DFT results

- FeZn5O6 in Cm: PBEsol+U (remark: doubtful: so small a gap may close between the k-points) theoretical band gap 0.07 eV
- lithium hexafluoromanganate(IV) in P3̄1m: PBE net magnetic moment 0.33 μB per atom
- L11 PtCu in R3̄m: PBE lattice constant a 2.741 Å, lattice constant c 12.96 Å, density 15.29 g/cm³, mean distance to the nearest neighbour 2.677 Å, shortest distance from Cu to its first shell of neighbours 2.677 Å, longest distance from Cu to its first shell of neighbours 2.741 Å [experiment: a = 2.7, c = 12.9 Å (L1_1 (rhombohedral, ordered)); PtCu (hongshiite, R-3m): density 15.75 g/cm³]
- TlInBi2 in P4/mmm: LDA (remark: doubtful) mean Fermi velocity 6.110 10⁵ m/s
- Sc₃Al₂N₅ in R3̄m, +1.2% equibiaxial strain in (0001): PET-OMAD-S+D3(BJ) (machine-learned potential) energy relative to the unstrained cell 4.530 meV/atom, mean in-plane stress, positive in tension 6.089 GPa
- Ga₅AlAs₆ in R3: PBEsol density 5.021 g/cm³, mean distance to the nearest neighbour 2.450 Å, lattice constant a 6.918 Å, lattice constant c 19.75 Å, mean distance from the As site to its 4 nearest neighbours 2.454 Å
- Mn₃RhN in Pm3̄m: r2SCAN (remark: doubtful: a missing or small moment may come from starting with too little spin, or none) formation energy 0.12 eV per atom
- SrCuSb in P6₃/mmc, -2% strain applied along the [0001] axis: revPBE (remark: doubtful: the gap is so narrow that the bands may be crossed or inverted) theoretical smallest direct gap 0.731 eV
- EuZnSiSe₄ in Ama2, +0.5% equibiaxial strain in (010): LDA largest spin moment on one atom 6.630 μB, energy relative to the unstrained cell 0.217 meV/atom, mean in-plane stress, positive in tension 0.370 GPa
- Hf₃ZrSe₈ in P2/m: PBE+D3(BJ) lattice constant a 6.068 Å, lattice constant b 7.448 Å, lattice constant c 6.442 Å, density 7.178 g/cm³, mean distance to the nearest neighbour 2.670 Å, β of the conventional cell 90.03 °
- K₄Na₂Mn₂O₇ in P2₁/c: PBE+U volume 17.7 Å³ per atom
- CoMg₅O₆ in P3m1: PBEsol formation energy -2.35 eV per atom
- PbTiTa₂Se₈ in Cm: AM05 (remark: doubtful: it includes the strain energy of another functional's geometry) formation energy -0.56 eV per atom
- MgPb₂Se₂Te in Imm2, +1.5% equibiaxial strain in (010): PBEsol volume 28.5 Å³ per atom
- CsCl-type LaZn in Pm3̄m, -1% equibiaxial strain in (111): PBE volume 26.2 Å³ per atom [experiment: unstrained LaZn (Pm-3m): volume 26.37 Å³/atom (diffraction)]
- TiVCo₂Si₂ in Pmn2₁, -1.5% equibiaxial strain in (001): PBE theoretical band gap 0.00 eV